ScRh$_6$AsP$_3$ [P$\bar{6}$] was studied in GGA-PBE, where its density of states within about 0.4 eV of the Fermi energy equals 0.479 states/eV per atom.
Within PET-OMAD-S (machine-learned potential), NbTi$_4$N$_5$ [R$\bar{3}$m] is found to have a volume per atom of 9.5 Å³ per atom.
CaF2-type PtGa$_2$ (using the PtAl$_2$ cell parameters) was studied in GGA-PBEsol, where its average nearest-neighbor distance equals 2.553 Å and its average Ga-site bond length (4 nearest neighbors) equals 2.553 Å.
InGa$_5$N$_6$ [Cm] (+0.5% (001) biaxial strain) was studied in SevenNet-0 (machine-learned potential), where its E(ε) − E(0) equals 0.533 meV atom⁻¹ and its mean in-plane normal stress in the tension-positive convention equals 1.370 GPa.
Measurements on unstrained CuInTe2 (I-42d) find a volume of 29.33 Å³/atom (diffraction). Within optB88-vdW, CuInTe$_2$ [R3m] (+1.6% (0001) biaxial strain) is found to have a volume per atom of 31.7 Å³ per atom.
In experiments on BaO (Fm-3m), the Poisson's ratio is 0.297 (rock salt, 298 K, adiabatic, Hill average of single-crystal constants, ultrasonic pulse), the longitudinal speed of sound is 4.489 km/s (rock salt, 280 K, adiabatic, Hill average of single-crystal constants, ultrasonic pulse), the transverse speed of sound is 2.43 km/s (rock salt, 298 K, adiabatic, Hill average of single-crystal constants, ultrasonic pulse) and the Debye temperature is 320 K. rock-salt BaO [Fm-3m] was studied in r²SCAN, where its Poisson's ratio (Voigt–Reuss–Hill average) equals 0.275, its longitudinal wave velocity of the polycrystalline aggregate equals 4.675 km/s, its aggregate shear-wave velocity V$_S$ equals 2.604 km/s and its Debye temperature derived from elastic moduli equals 309.2 K.
Within GLLB-SC, CaMgPI [R3m] is found to have a directionally averaged hole effective mass (harmonic mean) of 0.635 m_0.
RuCo4Cu [C2/m] (+2.4% uniaxial strain along [100]) was studied in GGA-PBEsol, where its density of states within about 0.2 eV of the Fermi energy equals 1.274 states/eV per atom, its spin polarization around the Fermi energy equals -33.51 % and its maximum local spin moment equals 1.544 μB.
Within DFT-LDA, Au$_2$B$_3$ [P6$_3$/mmc] is found to have a calculated band gap of 0.00 eV.
Co4SiGe3 [R3] (+3% biaxial strain in the (0001) plane, other dimensions held) was studied in GGA-PBEsol, where its E(ε) − E(0) equals 27.55 meV atom⁻¹ and its mean in-plane normal stress in the tension-positive convention equals 11.64 GPa.
Within r²SCAN, NiHg4 [Im-3m] (remark: doubtful) is found to have a density of states within about 0.2 eV of the Fermi energy of 0.230 states/eV per atom.
Li$_3$NO$_4$ [Pnma] was studied in PBE+D3(BJ) (remark: doubtful), where its directionally averaged hole effective mass (harmonic mean) equals 4.264 m_0.
ordered SnSe$_{1.25}$S$_{0.75}$ [Cm] (-1% uniaxial deformation along [100]) was studied in r²SCAN+D3(BJ), where its calculated smallest direct gap equals 0.693 eV.
When SrCd2Sb2 (P-3m1) is measured, the volume is 30.04 Å³/atom (diffraction). Within optB88-vdW, SrCd$_2$Sb$_2$ [P$\bar{3}$m1] is found to have a volume per atom of 31.8 Å³ per atom.
B2 ScRu [Pm-3m] (-3.6% uniaxial strain along [001], other dimensions held) was studied in r²SCAN, where its density of states within about 0.2 eV of the Fermi energy equals 0.799 states/eV per atom and its average electron speed at the Fermi level equals 5.751 10⁵ m/s.
Within MACE-MPA-0 (machine-learned potential), Pb$_2$TiZrO$_6$ [Fm$\bar{3}$m] is found to have a minimum optical phonon frequency ω$_{min}$ at the Γ point (imaginary modes negative) of -139.4 cm⁻¹.
TaMo$_2$N$_3$ [P$\bar{3}$m1] (under an applied pressure of 3 GPa) was studied in SCAN, where its density of states within about 0.2 eV of the Fermi energy equals 0.544 states/eV per atom.
In the lab, GeO2 (rutile, P42/mnm) shows a density of 6.28 g/cm³ (298 K). β-quartz GeO$_2$ was studied in GGA-PBE, where its theoretical density equals 3.441 g cm⁻³, its average nearest-neighbor distance equals 1.750 Å, its length of lattice vector a equals 5.426 Å, its unit cell dimension c equals 5.941 Å and its average Ge-site bond length (4 nearest neighbors) equals 1.750 Å.
Within HSE06@PBE, Cd2Zn2S3Se [P3m1] (+3% biaxial strain in the (0001) plane) is found to have a calculated band gap of 1.81 eV.
Within GFN1-xTB (tight binding), GeSi$_5$ [I$\bar{4}$m2] (under an applied pressure of 1 GPa) is found to have a calculated band gap of 0.45 eV.
When SrS (Fm-3m) is measured, the smallest direct gap is 4.83 eV (NaCl structure, 2 K, at X). rock-salt SrS [Fm-3m] was studied in GW (G0W0 from PBEsol), where its calculated smallest direct gap equals 4.466 eV.
MgScGaSnN4 [Pm] (+3.6% biaxial strain in the (100) plane, other dimensions held) was studied in GGA-PBEsol (remark: doubtful), where its average electronic part of the relative permittivity equals 6.743.
Within optB88-vdW, GeSSe [P2/m] is found to have a minimum optical phonon frequency ω$_{min}$ at the Γ point (imaginary modes negative) of 72.75 cm⁻¹.
Ga7PAs6 [R3] (on the lattice of In7PAs6) was studied in PBE0 (remark: doubtful: the run may have ended in a false, metastable or unconverged electronic or spin state), where its calculated band gap equals 0.68 eV.